Calculated properties

PtS8SnTi2 (P3m1), (0001)-plane biaxial strain: -2.4%, cell clamped out of plane; GW (G₀W₀@HSE06); calculated band gap Eg: 1.0 eV
FeSi2 (C2/m); PBEsol+SOC; near-Fermi-level density of states (DOS, window half-width ≈ 0.2 eV): 0.412 states/eV per atom
La3InN2 (P63/mmc); PET-OMat-S (machine-learned potential); compression modulus: 66 GPa
AlCuMg2Se4 (I-4), under 6 GPa pressure; HSE06; calculated band gap Eg: 3.1 eV
InPdSn4 (P4/mmm); RPA@r2SCAN; ΔEf: -0.1 eV atom⁻¹
Ag4Ta (C2/m); PBEsol; volume per atom: 17 Å³ per atom
MgCd3Zn2S6 (P3m1), on the lattice of MgCd3Zn2Se6; PET-OMAD-S+D3(BJ) (machine-learned potential); elastic stiffness coefficient c44: 19.31 GPa; Poisson's ratio (Voigt–Reuss–Hill average): 0.253; speed of sound (longitudinal, polycrystalline): 4.144 km/s; vt (polycrystal): 2.382 km/s; Debye temperature ΘD from the average sound velocity: 269.3 K
C12H4F4Cl2Se2 (P-1); r2SCAN+D3(BJ) (remark: doubtful); electron band mass: 5.32 m₀
HfZrZn2Ga4 (I4/mmm), +1% biaxial strain in the (110) plane; LDA; calculated band gap Eg: 0.0 eV
Fe4Sn5Si3 (C2); LDA (remark: doubtful: it includes the strain energy of another functional's geometry); ΔEf: 0.1 eV atom⁻¹
CuGeSbSe (R3m); MACE-MPA-0 (machine-learned potential); compression modulus: 49 GPa
Bi2Cr2Ra (I4/mmm), under 1 GPa pressure; TM; calculated band gap Eg: 0.0 eV
V2Ti2O7 (Fd-3m); r2SCAN; magnetic moment: 0.4 Bohr magnetons per atom
CoCu2GaSc4 (R-3m); HSE06; ΔEf: -0.4 eV atom⁻¹
LuCu2Si (Cmcm), on the lattice of YCu2Si; r2SCAN; near-Fermi-level density of states (DOS, window half-width ≈ 0.2 eV): 0.375 states/eV per atom
Ag3Cu5 (Cm), lattice fixed to that of Ag3Al5; r2SCAN; mean nearest-neighbour (NN) spacing: 2.648 Å; average nearest-neighbor distance at the 12-coordinate Cu site: 2.810 Å
As3Fe2Pt2SbZr4 (C2), (100)-plane biaxial strain: -3%; r2SCAN; calculated band gap Eg: 1.2 eV
YScTi4Co2 (Pm), at 5 GPa; r2SCAN; lattice parameter a: 5.866 Å; cell length b: 3.080 Å; c-axis lattice parameter: 7.646 Å; calculated density: 5.421 g/cm^3; mean nearest-neighbour (NN) spacing: 2.457 Å; min. Ti–1NN distance: 2.379 Å
OZn (P3m1), under uniaxial strain of +1.2% in the [11-20] direction; PET-MAD-S 1.6 (machine-learned potential); volume per atom: 12 Å³ per atom [lab value: unstrained OZn (P63mc): volume = 11.90 Å³/atom (293 K, diffraction)]
hcp Cu (P63/mmc), +4.5% biaxial strain in the (0001) plane, other dimensions held; GFN1-xTB (tight binding) (remark: without LO-TO splitting); highest phonon wavenumber at q = 0 (without LO–TO splitting): 123 cm-1
CoMo2Ni (P4/mmm), lattice fixed to that of Mo2RhCo; BLYP; near-Fermi-level density of states (DOS, window half-width ≈ 0.2 eV): 1.024 states/eV per atom; largest single-site spin moment (m_max): 0.000 Bohr magnetons
2H-NbSe2 (P63/mmc), +1% uniaxial strain along [11-20]; rVV10; volume per atom: 23 Å³ per atom [lab value: unstrained NbSe2 (P63/mmc): volume = 21.44 Å³/atom (diffraction)]
At2Ca (P-3m1), (0001)-plane biaxial strain: +2%; HSE06+D3; volume per atom: 46 Å³ per atom
PTi (Fm-3m); WC; volume per atom: 15 Å³ per atom
Cu15Ir (P-6m2); r2SCAN; volume per atom: 12 Å³ per atom
HfS8Se2Sn4 (C2/m), (001)-plane biaxial strain: -3%; HSE06+D3(BJ); calculated direct band gap: 1.729 eV
CsSbV (P4/nmm); LDA; near-Fermi-level density of states (DOS, window half-width ≈ 0.2 eV): 1.127 states/eV per atom; largest single-site spin moment (m_max): 0.000 Bohr magnetons
InAl2C (P63/mmc); MACE-MPA-0 (machine-learned potential) (remark: without LO-TO splitting); highest phonon wavenumber at q = 0 (without LO–TO splitting): 454 cm-1
Cu5Au5Sn2 (P2), at 10 GPa; r2SCAN; d_max from Sn to its first coordination shell: 2.903 Å; volume strain εV: -6.184 %
MoS8TiW2 (Pmm2); rev-vdW-DF2; volume per atom: 18 Å³ per atom
ordered In0.5Ga0.5P (P3m1); r2SCAN; volume per atom: 23 Å³ per atom
AlB2Ni2 (Cmmm); PBEsol; compression modulus: 210 GPa